Computed values

Formula; Space group; System; observed; Method; Remark; Result
(110) ZnRh5W4 surface; P4/mmm, No. 123; 3.9 Å slab; -; r²SCAN; -; D(E) averaged from about 0.2 eV below to about 0.2 eV above EF 0.845 states/eV per atom
IrNb; Pmma, No. 51; Ir-site Ga (GaIr) (site 1 of 2), 1 in every 12 substituted; -; r2SCAN+D3(BJ)-ATM+SOC; doubtful: it includes the strain energy of another functional's geometry; substitutional energy 0.44 eV
Ga2AuPd2; P4/mbm, No. 127; -; -; HSE; -; D(E) averaged from about 0.2 eV below to about 0.2 eV above EF 0.239 states/eV per atom
Cu3Pd7; C2/m, No. 12; neutral Pd vacancy (VPd) (site 2 of 4), Pd-rich environment, 30 atoms per supercell; -; HSE; doubtful: it includes the strain energy of another functional's geometry; energy of formation 1.32 eV
(010) ordered In0.8Ga0.2P0.2Sb0.8 surface; Cm, No. 8; 6.7 Å slab; -; r²SCAN; -; theoretical Eg^dir 0.764 eV
orthorhombic silicon diphosphide; Pnma, No. 62; P-site Se (SeP) (site 1 of 4), 1 in every 32 substituted; undoped SiP2 (Pnma): optical gap 2.06 eV (5.5 K, A-exciton photoluminescence); LDA; -; "theoretical largest spacing between adjacent energy levels near the Fermi level 0.896 eV; theoretical HOMO-LUMO gap 0.000 eV"
ZnPt9Ti2; P4/mmm, No. 123; -; -; r²SCAN; -; "length of lattice vector a 3.914 Å; lattice parameter c 11.70 Å"
B4P2AsSb; P-4m2; neutral P vacancy, 32-atom cell, from the pure elements; -; LDA; doubtful: it includes the strain energy of another functional's geometry; energy of formation 4.63 eV
VTiS2; P-31m, No. 162; -; -; LDA; doubtful: it includes the strain energy of another functional's geometry; heat of formation -1.47 eV per atom
wolframite indium tantalate; -; In-site Al (AlIn), 1 in every 8 substituted; -; r²SCAN; doubtful: the cell isn't fully relaxed; substitutional energy -2.81 eV
NaZrS2; R-3m; -; -; r2SCAN-L; -; "D(E) averaged from about 0.2 eV below to about 0.2 eV above EF 0.435 states/eV per atom; avg. Fermi velocity vF 4.693 10⁵ m/s"
TiHfN; P3m1, No. 156; -; -; HSEsol; -; "D(E) averaged from about 0.2 eV below to about 0.2 eV above EF 0.595 states/eV per atom; avg. Fermi velocity vF 3.572 10⁵ m/s"